CoGeH₃ (Cmcm), at a pressure of 4 GPa
functional: DFT (LDA)
cell volume per atom: 7.5 Å3/atom

villiaumite (NaF), at a pressure of 8 GPa
functional: DFT-PBEsol
cell volume per atom: 11.1 Å3/atom
experiment: NaF (Fm-3m) at ambient pressure: volume = 12.49 Å³/atom (341 K, diffraction)

ZnCdS₂ (P3m1), -1.5% biaxial strain parallel to (0001)
functional: Stillinger-Weber (force field)
cell volume per atom: 21.7 Å3/atom

Pb₂RbCsBr₆ (P4/mmm)
functional: DFT-PBEsol
cell volume per atom: 40.2 Å3/atom